Calculated properties

Within DFT-HSE06, orthorhombic Na3BiSe4 (Cmmm) is found to have a theoretical band-gap energy of 0.00 eV.
monoclinic LaLuTa2O8 (C2) was studied in mTASK, where its orientationally averaged effective hole mass (harmonic average) equals 1.840 m0.
tetragonal HfSc3Ta4Ga4 (I4mm) was studied in DFT (LDA), where its near-Fermi-level density of states (DOS, window half-width ≈ 0.4 eV) equals 0.779 states/eV per atom.
Within OFR2, rhombohedral ordered Cd0.25Zn0.75S (R3m) (at 1.5 GPa) is found to have a cell volume per atom of 20.2 Å³ per atom.
orthorhombic W3Ge4Si2 (C222) was studied in DFT-PBEsol, where its near-Fermi-level density of states (DOS, window half-width ≈ 0.2 eV) equals 0.212 states/eV per atom, its G_VRH equals 121.4 GPa, its Hill-averaged Young's modulus equals 303.8 GPa, its polycrystalline Poisson's ratio ν (Hill average) equals 0.251, its longitudinal wave velocity of the polycrystalline aggregate equals 5.631 km/s and its S-wave velocity of the polycrystalline material equals 3.246 km/s.
GaAl2P3 (P3m1) (-0.8% uniaxial strain along [0001]) was studied in DFT-PBEsol, where its cell volume per atom equals 20.2 Å³ per atom.
Within DFT (LDA), Ag2CdGeS2Te2 (Fmm2) is found to have a formation energy from the elements of -0.21 eV/atom.
rhombohedral ordered GaTe0.5Se0.5 (R3m) was studied in DFT (LDA), where its cell volume per atom equals 26.2 Å³ per atom.
cubic TiPtCuAl (F-43m) was studied in BLYP, where its cell volume per atom equals 15.2 Å³ per atom.
Within DFT-PBEsol, orthorhombic NbWB (Cmcm) is found to have a lowest zone-center optical phonon frequency (negative if imaginary) of 148.6 cm^-1, an electron-phonon mass enhancement parameter λ of 0.262 and a conduction-electron mean free path at 300 K of 13.54 nm.
Experimentally, unstrained VRh3 (Pm-3m) has a volume of 13.55 Å³/atom (diffraction). L12 VRh3 (under uniaxial strain of +1.5% in the [111] direction) was studied in OFR2, where its cell volume per atom equals 13.4 Å³ per atom.
Within OFR2, tetragonal ZrSc3Fe2Pd2 (I4mm) is found to have a formation energy from the elements of -0.50 eV/atom.
Within DFT-PBEsol, tetragonal Rh2Ni3 (I4/mmm) is found to have a C13 of 205.0 GPa, a C33 of 258.2 GPa, a C44 of 164.6 GPa, a largest single-site spin moment (m_max) of 0.449 μB, a polycrystalline Poisson's ratio ν (Hill average) of 0.310 and a longitudinal wave velocity of the polycrystalline aggregate of 5.916 km/s.
orthorhombic CaSnSeTe (Pmm2) was studied in DFT-r2SCAN, where its formation energy from the elements equals -1.18 eV/atom.
Within r2SCAN+D3(BJ), AuIn2 (Fm-3m) is found to have a near-Fermi-level density of states (DOS, window half-width ≈ 0.4 eV) of 0.319 states/eV per atom.
Measurements on TiN (Fm-3m) find a bulk modulus of 318 GPa (rock-salt). osbornite (titanium(III) nitride) was studied in DFT-PBEsol, where its K0 equals 302 GPa.
Within MACE-MPA-0 (machine-learned potential), cubic MgPdCuSi (F-43m) is found to have a G_VRH of 7.82 GPa, a Hill-averaged Young's modulus of 22.92 GPa, a C11 of 116.4 GPa, a C12 of 109.2 GPa, a C44 of 13.10 GPa and a polycrystalline Poisson's ratio ν (Hill average) of 0.466.
rhombohedral In2Ga3As4Sb (R3m) (biaxially strained by -1% in the (0001) plane) was studied in DFT-r2SCAN, where its a-axis lattice constant equals 4.151 Å, its cell parameter along the c axis equals 52.07 Å, its density equals 5.516 g/cc, its avg. NN distance rNN equals 2.533 Å, its shortest bond length from Sb to its first coordination sphere equals 2.650 Å and its longest Sb bond length in the first coordination shell equals 2.716 Å.
Experimentally, unstrained InVO4 (Cmcm) has a highest zone-centre phonon of 918 cm⁻¹ (Raman). InVO4 (Cmcm) (+1.6% uniaxial strain along [100], other dimensions held) was studied in DFT-PBEsol (remark: without LO-TO splitting), where its maximum zone-center phonon frequency (no LO-TO splitting) equals 927 cm^-1.
Within SevenNet-0 (machine-learned potential), CoNi2Ga3 (P4/mmm) (at 4 GPa) (remark: without LO-TO splitting) is found to have a maximum zone-center phonon frequency (no LO-TO splitting) of 234 cm^-1.
Within PET-MAD-S 1.6 (machine-learned potential), In5Al3As8 (R3m) is found to have a cell volume per atom of 26.3 Å³ per atom.
tetragonal MgNi2Ga (P4/mmm) was studied in DFT-HSE06, where its cell volume per atom equals 12.9 Å³ per atom.
In3Al2P3Sb2 (Imm2) was studied in DFT-PBEsol, where its cell volume per atom equals 26.4 Å³ per atom.
Within PET-OMAD-S+D3(BJ) (machine-learned potential), cubic MgTiRhIn (F-43m) is found to have a formation energy from the elements of -0.42 eV/atom.
Within DFT-r2SCAN, orthorhombic SrCaHf2O6 (Imm2) (remark: without LO-TO splitting) is found to have a maximum zone-center phonon frequency (no LO-TO splitting) of 816 cm^-1.
Within DFT-r2SCAN, tetragonal MoCr7 (I4/mmm) (biaxially strained by -1% in the (001) plane) is found to have a near-Fermi-level density of states (DOS, window half-width ≈ 0.2 eV) of 0.618 states/eV per atom, a strain energy per atom of 4.348 meV/atom and an average of the two in-plane principal stresses (tension taken as positive) of -5.918 GPa.
tetragonal MgSc2ZrO (P4/mmm) was studied in MACE-MPA-0 (machine-learned potential), where its formation energy from the elements equals -1.22 eV/atom.
orthorhombic ordered Ba0.5Sr0.25Ca0.25 (Pmmm) was studied in DFT-PBEsol (remark: without LO-TO splitting), where its maximum zone-center phonon frequency (no LO-TO splitting) equals 118 cm^-1.
AuPS2 (Pm) (-1% biaxial strain in the (100) plane) was studied in HSE06+D3, where its cell volume per atom equals 22.7 Å³ per atom.
tetragonal Be2Zn3S4Se (I-4m2) (+3.6% [100]/[001] shear strain) was studied in DFT-PBEsol, where its theoretical lowest direct bandgap equals 2.651 eV.
Within TASK, monoclinic CaAgInSe3 (Cm) is found to have a theoretical lowest direct bandgap of 1.489 eV.
Within mBEEF, hexagonal YPtAs (P63mc) is found to have a theoretical band-gap energy of 0.00 eV.